First-principles data

r2SCAN run on Hf3Al2(221) in P42/mnm finished: surface energy = 2.1 J/m2
r2SCAN+rVV10 run on Ta8Co in I4/mmm finished: plasma frequency along a = 4.27 eV, plasma frequency along b = 4.27 eV, plasma frequency along c = 6.20 eV, highest plasma frequency of any direction = 6.20 eV
r2SCAN run on Sr2Cu3Ga5 in Ibam finished: net moment = 0.0 μB/atom
r2SCAN run on ordered Cd0.2Zn0.8Se0.8S0.2 in Imm2 finished: bulk modulus = 64 GPa
r2SCAN+rVV10 run on SiTe in P-3m1, temperature: 300 finished: share of the heat-carrying phonons' scattering that is by four-phonon collisions at 300 K by the Boltzmann equation in r2SCAN = 7.0 %, free path beyond which half of the heat is carried at 300 K by the Boltzmann equation in r2SCAN = 40.1 nm
Boltzmann equation in the hybrid HSE06 run on La2N2S in C2/c finished: share of the lattice thermal conductivity that is tunnelling between modes at 300 K by the Boltzmann equation in HSE06 = 7.00 %, ratio of the best direction's lattice thermal conductivity to the worst's at 300 K by the Boltzmann equation in HSE06 = 1.29, lattice thermal conductivity in HSE06 at 300 K in the worst direction = 2.40 W/(m K), mean width of the phonons, as a share of their frequency, at 300 K by the Boltzmann equation in HSE06 = 2.81 %, mean lattice thermal conductivity at 300 K by the Boltzmann equation in HSE06 = 2.75 W/(m K)
r2SCAN run on Sc6As5Te in P63/mmc finished: energy of formation = -1.6 eV/atom
r2SCAN run on Zr3PbO in Cmcm finished: phonon-limited resistivity at 300 K = 133 μΩ cm
G0W0 from r2SCAN run on Zr3AlC in Pm-3m finished: lifetime of electrons at 2 eV by G0W0 = 4.3 fs, inelastic mean free path of electrons at 2 eV by G0W0 = 1.6 nm, inelastic mean free path of electrons at 5 eV by G0W0 = 0.4 nm, lifetime of holes at 2 eV by G0W0 = 8.3 fs, inelastic mean free path of holes at 2 eV by G0W0 = 1.9 nm
r2SCAN run on ζ-Fe2N-type ditungsten carbide finished: root-mean-square Fermi velocity = 5.04 10⁵ m/s, plasma frequency along a = 5.36 eV, plasma frequency along b = 4.27 eV, plasma frequency along c = 5.21 eV
r2SCAN run on SrCd2In in Amm2 finished: shear modulus = 24 GPa, Young's modulus = 61 GPa
G0W0 from r2SCAN run on HfAu3 in Pmmn finished: lifetime of electrons at 2 eV by G0W0 = 8.3 fs, inelastic mean free path of electrons at 2 eV by G0W0 = 2.0 nm, inelastic mean free path of electrons at 5 eV by G0W0 = 0.9 nm, lifetime of holes at 2 eV by G0W0 = 9.0 fs, inelastic mean free path of holes at 2 eV by G0W0 = 5.0 nm
r2SCAN run on CaAs2P in P-1 finished: free path beyond which half of the heat is carried at 300 K by the Boltzmann equation in r2SCAN = 19.1 nm, share of the heat-carrying phonons' scattering that is by four-phonon collisions at 300 K by the Boltzmann equation in r2SCAN = 7.8 %
anisotropic Eliashberg theory in r2SCAN run on ScTi2N3 in Immm finished: superconducting temperature by anisotropic Eliashberg theory in r2SCAN, with any correction for spin-orbit coupling = 4.7 K
r2SCAN run on Ti4BN2 in Cmcm finished: density = 4.98 g/cm³, energy above competing phases = 26 meV/atom, cohesive energy = 6.36 eV/atom, states at Fermi level = 0.35 per eV per atom
HSE06 run on hexagonal Li2O2 in P63/mmc (remark: without LO-TO splitting) finished: top optical phonon = 908 cm-1; vs observed: highest zone-centre phonon = 790 cm⁻¹ (powder, Raman)
r2SCAN+rVV10 run on BaMg2S3 in Immm finished: bulk modulus = 60 GPa
Boltzmann equation in the hybrid HSE06 run on RuIn3 in P42/mnm finished: share of the lattice thermal conductivity that is tunnelling between modes at 300 K by the Boltzmann equation in HSE06 = 4.57 %, ratio of the best direction's lattice thermal conductivity to the worst's at 300 K by the Boltzmann equation in HSE06 = 1.19, lattice thermal conductivity in its worst direction at 300 K by the Boltzmann equation in HSE06 = 3.80 W/(m K), mean width of the phonons, as a share of their frequency, in HSE06 at 300 K = 1.1 %, mean lattice thermal conductivity in HSE06 at 300 K = 4.29 W/(m K); vs observed: thermal conductivity = 2 W/(m K) (polycrystal, 290 K, steady state)
PBEsol+DMFT at 600 K run on Sr4Cu3Mn2O4S4 in Ibam finished: resistivity's change with a tenth of the assumed scattering rate = 6 %, paramagnet's electronic thermal conductivity at 600 K by DMFT = 0.7 W/(m K), paramagnet's power factor at 600 K by DMFT = 0.0 μW/(cm K²)
AMSET without the carriers' screening of phonons (r2SCAN's bands fitted to HSE06's, with spin-orbit coupling) run on sodium indate in R-3m finished: mobility of holes at 600 K by AMSET = 1 cm²/(V s), peak power factor with holes at 600 K by AMSET = 8.1 μW/(cm K²), Seebeck coefficient with 10¹⁹ holes per cm³ at 600 K by AMSET = 663 μV/K, peak figure of merit with holes at 600 K for an assumed lattice = 0.45, mobility of holes at 600 K by AMSET along the second-best axis = 1 cm²/(V s), rate at which polar phonons scatter holes in the pure crystal at 600 K = 643.2 per ps
r2SCAN run on Sc2HfN3(131) in C2/m finished: work function = 2.0 eV
r2SCAN, from the Fermi surface run on LaNi4Rh in Cmmm finished: mean plasma frequency = 3.71 eV
r2SCAN run on titanium monosulfide in P-6m2 finished: transmittance of daylight through a film 10 nm thick = 25 %, plasmonic quality −ε1/ε2 at 633 nm = 0.00, reflectance at 633 nm = 48 %, contrast of the reflectance between polarisations at 633 nm = 8 points, mean ε2 of the transitions between bands from 800 to 2500 nm = 23.3, mean absorption of a small sphere in water from 700 to 1350 nm = 3.9 μm² per μm³
r2SCAN run on Sc4Co7Ge6 in Im-3m finished: energy of formation = -0.5 eV/atom